{"compound": "Ti3Mo2Si3", "space_group": "Amm2", "system": "no spin", "method": "r2SCAN meta-GGA", "volume [Å³ per atom]": 14.7}
{"compound": "BaSiF6", "space_group": "R-3m", "method": "r2SCAN meta-GGA", "volume [Å³ per atom]": 13.1, "expt.": "volume 13.08 Å³/atom (diffraction)"}
{"compound": "trirutile CrTa2O6", "space_group": "P4_2/mnm", "method": "r2SCAN meta-GGA", "volume [Å³ per atom]": 11.2, "expt.": "volume 11.64 Å³/atom (diffraction)"}
{"compound": "Nb6AlC4", "space_group": "Cmcm", "method": "r2SCAN meta-GGA", "volume [Å³ per atom]": 13.0}